Simulation summary

ordered In<sub>0.5</sub>Ga<sub>0.5</sub>N (P-4m2), -1% (110) biaxial strain by DFT-PBEsol => incompressibility 164 GPa
HT-lithium cobaltate, under an applied pressure of 15 GPa by DFT-PBEsol => incompressibility 225 GPa [lab value: LiCoO2 (R-3m): bulk modulus 149 GPa (powder, high-pressure X-ray diffraction)]
ordered Ge<sub>0.5</sub>Si<sub>0.5</sub>C (R3m), -3.6% (11-20) biaxial strain by DFT-PBEsol => incompressibility 233 GPa
B<sub>6</sub>MoTa<sub>2</sub> (R-3m) by PET-OMAD-S (machine-learned potential) => incompressibility 269 GPa
AlInN<sub>3</sub>Sc (P3m1) by DFT (LDA) => incompressibility 229 GPa
NaYS<sub>2</sub> (sodium yttrium sulfide) (R-3m) by DFT-PBEsol => incompressibility 49 GPa
CMoV (I-4m2) by DFT-PBEsol => incompressibility 231 GPa
GaN<sub>3</sub>Sc<sub>2</sub> (P-3m1) by DFT-PBEsol => incompressibility 217 GPa
hexagonal lithium phosphide (P6<sub>3</sub>/mmc), +1% (11-20) biaxial strain by DFT-PBEsol => incompressibility 39 GPa [lab value: Li3P (hexagonal Na3As-type, P63/mmc): bulk modulus 30 GPa (powder, 300 K, XRD pressure-volume data)]
WSTe (F-43m) by PET-OMAD-S (machine-learned potential) => incompressibility 67 GPa
ordered Mg<sub>0.75</sub>Zn<sub>0.25</sub>S (P-43m) by PET-OMAD-S (machine-learned potential) => incompressibility 60 GPa
FeSi-type osmium monosilicide (P2<sub>1</sub>3) by PET-OMAD-S (machine-learned potential) => incompressibility 199 GPa
rock-salt YSb (Fm-3m) by PET-OMAD-S (machine-learned potential) => incompressibility 66 GPa [lab value: bulk modulus 58 GPa]
rutile stannic oxide (P4<sub>2</sub>/mnm), under an applied pressure of 8 GPa by DFT-PBEsol => incompressibility 230 GPa [lab value: SnO2 (cassiterite, P42/mnm) at ambient pressure: bulk modulus 200 GPa (isothermal)]
Au<sub>2</sub>Bi (Fd-3m), under an applied pressure of 2 GPa by PET-OMAD-S (machine-learned potential) => incompressibility 130 GPa
Al<sub>2</sub>NP (R-3m) by DFT-PBEsol => incompressibility 151 GPa